First-principles data

Q: What does PBE give for Sc2In3AlN6 (space group Fmmm) (Fmmm order with 50% unlike pairs)?
A: The formation enthalpy is -0.56 eV/atom.

Task: estimate the PET-OMat-S+D3(BJ) (machine-learned potential) result for TaNbAs2O10 (space group Pm).
Answer: Hill-averaged shear modulus GH 69.71 GPa, Young's modulus (Voigt–Reuss–Hill average) 174.5 GPa, Voigt-Reuss-Hill Poisson ratio ν_VRH 0.251, polycrystalline P-wave velocity 5.953 km s⁻¹, transverse elastic wave velocity in the polycrystal 3.431 km s⁻¹ and Debye temperature ΘD from the average sound velocity 499.8 K

Task: estimate the PET-MAD-S 1.6 (machine-learned potential) result for zincite (ZnO) ([11-20] axis strained uniaxially by +1%).
Answer: strain energy per atom 0.369 meV per atom and uniaxial stress σ (positive in tension) 1.077 GPa

Q: What does PBE give for BaCaTi2O6 (space group No. 25) ([010] axis strained uniaxially by +4.5%)?
A: The strain energy per atom is 12.30 meV per atom and the uniaxial stress σ (positive in tension) is 7.053 GPa.

Task: estimate the r²SCAN result for Pb5Ge11 (space group No. 156) ((0001) biaxial strain, ε = +3%).
Answer: mean atomic volume 29.6 Å³ per atom

Task: estimate the PBE result for Ba2SnTiO6 (space group No. 123) (keeping the Pb2SnTiO6 lattice) (remark: doubtful).
Answer: effective mass of electrons 0.67 m_0

Q: What does PET-MAD-S 1.6 (machine-learned potential) give for InGa3Al2N6 (space group No. 8) ((001) biaxial strain, ε = +1%)?
A: The mean atomic volume is 11.8 Å³ per atom.

Q: What does PET-OMat-S (machine-learned potential) give for V2NbMoO8 (space group Cmmm) (remark: doubtful: it relaxed to a cell whose proportions differ from the given one's by over 8%)?
A: The mean atomic volume is 11.3 Å³ per atom.

Q: What does PBEsol give for TiTa2Nb2Ru5 (space group No. 123) (pressure: 7.5 GPa)?
A: The DOS within ~0.2 eV of EF is 0.886 states/eV per atom.

Q: What does LAK give for PbSrPt2O6 (space group P-6m2) (remark: doubtful)?
A: The harmonic average of the effective mass of holes over crystal directions is 2.235 m_0.

Q: What does PET-OMat-S (machine-learned potential) give for MgCo4S6 (space group No. 148)?
A: The wavenumber of the lowest-lying optical phonon at the Brillouin zone centre (negative if imaginary) is 154.7 1/cm.

Task: estimate the PBEsol result for NbTi2W3N6 (space group No. 156) (pressure: 10 GPa).
Answer: DOS within ~0.4 eV of EF 0.386 states/eV per atom

Task: estimate the PBE+D3(BJ) result for beta-BiI ([100] axis strained uniaxially by +2%).
Answer: calculated direct band gap 0.614 eV
As measured, unstrained BiI (C2/m) has a band gap of 0.09 eV (ARPES).

Task: estimate the rev-vdW-DF2 result for Sn2Ge2Se3Te (space group No. 6) ([010] axis strained uniaxially by +0.8%).
Answer: mean atomic volume 27.0 Å³ per atom

Task: estimate the PBEsol result for 3R-CaGe2.
Answer: in-plane ρ0 × λ (⊥ c) 61.88 10⁻¹⁶ Ω m² and ρλ along the c-axis 40.16 10⁻¹⁶ Ω m²

Task: estimate the SevenNet-0 (machine-learned potential) result for YRe2SiC (space group No. 63) ([001] axis strained uniaxially by +1%).
Answer: mean atomic volume 15.8 Å³ per atom

Task: estimate the rev-vdW-DF2 result for Zr2CSn MAX phase ([11-20] axis strained uniaxially by -0.8%).
Answer: DOS within ~0.2 eV of EF 0.400 states/eV per atom

Q: What does PBE+D4 give for hexagonal Rb3As ((0001) biaxial strain, ε = +1%)?
A: The mean atomic volume is 45.7 Å³ per atom.

Q: What does MACE-MPA-0 (machine-learned potential) give for In4AlP4As (space group No. 44)?
A: The wavenumber of the lowest-lying optical phonon at the Brillouin zone centre (negative if imaginary) is 54.05 1/cm.

Q: What does PBE give for SrZrO3 (space group P4mm)?
A: The mean atomic volume is 14.8 Å³ per atom.
In the lab, SrZrO3 (Pnma) shows a volume of 13.79 Å³/atom (diffraction).

Task: estimate the LDA result for ordered CdSe0.5Te0.5 (space group No. 115).
Answer: wavenumber of the lowest-lying optical phonon at the Brillouin zone centre (negative if imaginary) 36.16 1/cm

Task: estimate the r²SCAN result for AgAl (space group Cmmm) (at 2.5 GPa).
Answer: DOS within ~0.2 eV of EF 0.243 states/eV per atom and average Fermi velocity 10.81 10⁵ m/s

Q: What does PBE give for ordered In0.75Al0.25Sb (space group No. 156) (remark: doubtful)?
A: The Hill-averaged shear modulus GH is 19.86 GPa, the Young's modulus (Voigt–Reuss–Hill average) is 51.11 GPa, the c11 is 67.98 GPa, the c12 is 30.24 GPa, the c13 is 20.40 GPa and the c33 is 82.08 GPa.

Q: What does r2SCAN+SOC give for Ti3AlC2 (space group No. 194)?
A: The formation enthalpy is -0.93 eV/atom.